First-principles data

## RhAg3Zn4 intermetallic [P4/mmm]
HISS+SOC results
calculated energy band gap: 0.00 eV

## Ta3Ge4Si2 [C222]
SCAN results
calculated energy band gap: 0.00 eV

## strontium calcium sulfide SrCaS2 [P4/mmm], (001) plane strained biaxially by +3%, remaining dimensions unchanged
DFT-HSE06 results
calculated energy band gap: 3.49 eV

## Ni6GeAs [P4/mmm]
DFT-r2SCAN results
calculated energy band gap: 0.00 eV

## potassium mercury lead oxide K2HgPbO4 [P2/m]
GW (G₀W₀@r²SCAN) results
calculated energy band gap: 1.22 eV

## Sc2InAlN4 [P4mm]
evGW0@r²SCAN results
calculated energy band gap: 1.61 eV

## Fr4Na4TeSe3 [I4mm]
DFT-PBEsol results
calculated energy band gap: 1.62 eV

## Ca2PdCuP2 [P-6m2]
AM05 results
calculated energy band gap: 0.00 eV

## Pb [Im-3m]
DFT-HSE06 results
calculated energy band gap: 0.00 eV
measured: Pb (Fm-3m): band gap 0 eV (a metal, no gap)

## scandium aluminum fluoride Sc2AlF9 [P-3m1]
DFT-HSE06 results
calculated energy band gap: 9.01 eV

## SrYB2O6 [R-3]
HISS results
calculated energy band gap: 0.00 eV

## PbZn2CdSe2Te2 [Cm]
DFT-r2SCAN results
remark: doubtful: this method may have relaxed the cell to another structure than the given one
calculated energy band gap: 1.11 eV

## Al2B3N5 [R3m]
DFT-PBEsol results
calculated energy band gap: 2.58 eV

## ZrSn2S2Se4 [P3m1], uniaxial ε_[0001] = +2.4%, ε_⊥ = 0
HSE06+D3(BJ) results
calculated energy band gap: 1.09 eV

## HfPtNi2 [P4/mmm], on the lattice of HfPtPd2
DFT (LDA) results
calculated energy band gap: 0.00 eV

## Ir7In intermetallic [Fm-3m]
HSEsol results
calculated energy band gap: 0.00 eV

## Al3P2As [Imm2], -0.8% (001) biaxial strain
DFT-PBEsol results
calculated energy band gap: 1.27 eV

## YScSi2O7 [C2]
DFT-HSE06 results
calculated energy band gap: 6.69 eV

## Sc2SbSe [P4/mmm], in the In2SbSe lattice
MS-B86bl results
calculated energy band gap: 0.00 eV

## Zr6ZnAg [Pm-3]
DFT-HSE06 results
calculated energy band gap: 0.00 eV

## 1T-HfS2, uniaxial ε_[1-100] = +3%, ε_⊥ = 0
HSE06+D3(BJ) results
calculated energy band gap: 1.90 eV
measured: unstrained HfS2 (P-3m1): band gap 1.96 eV (indirect)

## romarchite (SnO), uniaxial [110] strain of -2%
HSE06+D3(BJ) results
calculated energy band gap: 0.00 eV
measured: unstrained SnO (P4/nmm): band gap 0.7 eV (indirect, optical absorption)

## CaInSeS [R3m]
HSE12s results
calculated energy band gap: 0.00 eV

## CaAgAs [F-43m], on the lattice of CaAgSb
DFT-HSE06 results
calculated energy band gap: 0.00 eV

## Cd2Be4S5Se [R3m]
PBE0 results
calculated energy band gap: 3.63 eV

## In2Al2P3As [R3m], uniaxial [0001] strain of +2%
SCAN results
calculated energy band gap: 1.10 eV

## AlB2-type CrB2 [P6/mmm], +2.25% biaxial strain in the (11-20) plane
PBEsol+DMFT results
calculated energy band gap: 0.00 eV
measured: unstrained CrB2 (P6/mmm): band gap 0 eV (a metal, no gap)

## PbAs2Te4 [R-3m], on the lattice of GeAs2Te4
DFT-HSE06 results
calculated energy band gap: 0.52 eV

## chalcopyrite ZnSiP2, at a pressure of 2.5 GPa
DFT-HSE06 results
calculated energy band gap: 1.96 eV
measured: ZnSiP2 (chalcopyrite, I-42d) at ambient pressure: band gap 2.07 eV

## SrCo2GeP [I4mm]
DFT-HSE06 results
calculated energy band gap: 0.00 eV

## Cu2ZnSnSeTe3 [Cm], +1% biaxial strain in the (001) plane
DFT-HSE06 results
remark: doubtful
calculated energy band gap: 0.55 eV

## ScCu2Ga4 [R-3m], on the lattice of ScIr2Ga4
DFT-PBEsol results
calculated energy band gap: 0.00 eV